Calculated properties

Calculations on Al₂SSi in I4̄2d with r²SCAN yield a lattice contribution to the thermal conductivity at 300 K, maximized over direction (Boltzmann equation, r2SCAN functional) of 24.17 W/mK.
With r²SCAN, we obtain for ZnAlON in P3m1 an average volume per atom of 11.0 Å³ per atom.
With the Bethe-Salpeter equation (on r2SCAN's bands, from G0W0's gap), we obtain for Ba₃Lu₄O₉ in R3 a calculated excitation energy of the lowest bright exciton (using the G0W0 quasiparticle gap) of 5.13 eV.
Calculations on LaMoO₃ in Pnma with r2SCAN+U (remark: without scattering by spins) yield an a-axis lattice thermal conductivity κ_lat at 300 K (r2SCAN+U, phonon BTE) of 5.28 W/mK, a b-axis lattice thermal conductivity κl at T = 300 K from Boltzmann transport theory at the r²SCAN+U level of 4.97 W/mK, a c-axis lattice thermal conductivity at 300 K from the Boltzmann transport equation with r2SCAN+U of 5.39 W/mK, a phonon thermal conductivity κph in the direction where it is highest, from the Boltzmann equation with r2SCAN+U at 300 K of 5.39 W/mK and a r2SCAN+U BTE mean phonon thermal conductivity at 300 K neglecting phonon-isotope scattering of 5.26 W/mK.
Calculations on LaPt2Ge2 in P21/c with r²SCAN yield an average volume per atom of 19.5 Å³ per atom.
With r²SCAN, we obtain for C₃O₂Zr₈(101̄7) in R3̄m a specific surface energy of 2.17 J/m².
With PBE0, we obtain for double perovskite La₂LiO₆Ta a calculated min. direct gap of 6.42 eV, a crystallographic density Dx of 7.20 g/cm^3 and an energy relative to the most stable decomposition products of 9 meV per atom.
Calculations on CuO₃Ta in R3̄c with HSE06 yield an electronic contribution to the dielectric constant of 5.89, a frequency of the softest optical mode at the Brillouin-zone center of 48 cm^-1 and a maximum phonon frequency ω_max at Γ (with NAC) of 893 cm^-1.
With r²SCAN, we obtain for CaGe₂Pt₂ in P4/nmm a crystallographic density Dx of 10.18 g/cm^3, an energy relative to the most stable decomposition products of 16 meV per atom, a cohesive energy of 5.07 eV per atom and a N(EF) of 0.42 per eV per atom.
Calculations on As₂CoZr₆(112̄0) in P6̄2m (no spin) with r²SCAN yield a specific surface energy of 1.65 J/m².
With r²SCAN, we obtain for Ru (ruthenium) a net magnetization of 0.00 μB/atom.
With r²SCAN, we obtain for Cu₂Si₂Th in I4/mmm a bulk modulus of 138 GPa.
Calculations on NaSrZn3Si in Fmmm with r2SCAN, with independent particles yield a film k at 248 nm of 1.86 and a film n at 248 nm of 1.15.
Calculations on CaGa₃LaOS₆(021) in P2₁ with r2SCAN+rVV10 yield a specific surface energy of 0.86 J/m².
Calculations on pyrochlore Dy₂O₇V₂ with r²SCAN yield a visible light transmittance of a film 10 nm thick of 78 %, a plasmonic figure of merit −ε′/ε″ at 633 nm of 0.00, a reflectivity at 633 nm of 21 %, a reflectivity difference ΔR between polarisations at λ = 633 nm of 0 points, a ⟨ε2^inter⟩ (λ = 800–2500 nm) of 2.3 and an average C_abs/V of a small sphere in water (λ = 700–1350 nm) of 1.36 μm² per μm³.
Calculations on CrO₆SbTi in P4₂nm with r2SCAN+U yield a net magnetization of 0.00 μB/atom.
With HSE06, we obtain for hexagonal elpasolite CrCs₂F₆Na a phonon mean free path at which the normalized cumulative κL reaches 0.5 (BTE with HSE06, T = 300 K) of 13.6 nm, a four-phonon scattering fraction for heat-carrying phonons at 300 K (BTE, HSE06) of 17.5 % and a HSE06 isotope effect P = κ_pure/κ_nat − 1 on the lattice thermal conductivity at 300 K of 0.08 %.
Calculations on Al₃Li₃Ni₂(101̄0) in P6̄2m with r²SCAN yield a specific surface energy of 1.20 J/m².
With r²SCAN, we obtain for ordered Hg₀.₅Zn₀.₅Te₀.₅S₀.₅ in R3m a crystallographic density Dx of 6.52 g/cm^3, an energy relative to the most stable decomposition products of 228 meV per atom, a cohesive energy of 2.14 eV per atom and a N(EF) of 0.02 per eV per atom.
Calculations on Cu₄MgSc₃ in R3̄m with r²SCAN yield an E_form of -0.23 eV per atom.
Calculations on Ga2AlN3 in Cmc21 (temperature: 300, grain: 20, mass of: Al, mass: 69.7) with Boltzmann equation in r2SCAN, with Al's mass set to 69.7 yield an average lattice thermal conductivity at 300 K for a grain size of 20 nm (BTE, r2SCAN, atomic mass of one element modified) of 18.27 W/mK.
Calculations on N₄Sc₃Ta in Cmmm with r²SCAN yield a shear modulus μ of 187 GPa and a Young's modulus (Y) of 449 GPa.
Calculations on La₂MoO₆(102) in I4₁/acd with r²SCAN yield a specific surface energy of 0.80 J/m².
Calculations on Ca₂GaSn in Amm2 with r²SCAN yield a calculated energy band gap of 0.00 eV.
Calculations on L12 Pd₃Y in Pm3̄m with r²SCAN yield an average volume per atom of 17.2 Å³ per atom. Experimentally, it has a volume of 16.89 Å³/atom (diffraction).
With r²SCAN, we obtain for Ni₂PdSi in P4/mmm a crystallographic density Dx of 8.94 g/cm^3, an energy relative to the most stable decomposition products of 144 meV per atom, a cohesive energy of 4.87 eV per atom and a N(EF) of 0.46 per eV per atom.
With r²SCAN, we obtain for AlGe₃Ti₂(115) in Amm2 a specific surface energy of 1.42 J/m².
Calculations on Ba₄InO₈Ta in Cmmm with r²SCAN yield a bulk modulus of 111 GPa.
With HSE06, we obtain for Br₆Hg₃Se₂Zr in P2₁/c a calculated energy band gap of 3.04 eV.
With r²SCAN, we obtain for C49 zirconium disilicide a current spin polarization (I_maj − I_min)/(I_maj + I_min) of 0.00 %, a minimum directional plasma frequency of 2.66 eV, a largest principal value of the plasma frequency tensor of 4.36 eV, a ρλ figure of merit of 24.3 10⁻¹⁶ Ω m², a ρλ along the best axis of 18.5 10⁻¹⁶ Ω m² and a ρ0λ along the worst transport axis of 40.0 10⁻¹⁶ Ω m².
With PBE0, we obtain for HoK₃O₇Si₂ in P6₃/mcm (remark: 4f levels left out) a calculated min. direct gap of 6.08 eV and a calculated SOC-corrected band gap of 6.08 eV.
Calculations on chalcopyrite CdSiAs2 in I-42d (temperature: 300, mass of: Si, mass: 56.0) with Boltzmann equation in r2SCAN+rVV10, with Si's mass set to 56 yield a r2SCAN Boltzmann-transport lattice thermal conductivity κ_lat at 300 K, averaged over x, y and z, with the mass of one element artificially changed of 7.56 W/mK, a r2SCAN Boltzmann-transport lattice thermal conductivity κl along the best-conducting direction at 300 K after mass substitution on one element of 7.73 W/mK, a r2SCAN BTE phonon thermal conductivity κph in the direction of poorest heat conduction at 300 K, with one element assigned a different mass of 7.23 W/mK, a ratio of maximum to minimum directional lattice thermal conductivity at 300 K from the Boltzmann transport equation with r2SCAN and an altered atomic mass for one element of 1.07, an isotopically pure average lattice thermal conductivity at 300 K (r2SCAN, BTE, one element's mass changed) of 7.66 W/mK and an average frequency-normalised phonon broadening at 300 K from Boltzmann transport in r2SCAN with a modified mass for one element of 1.02 %.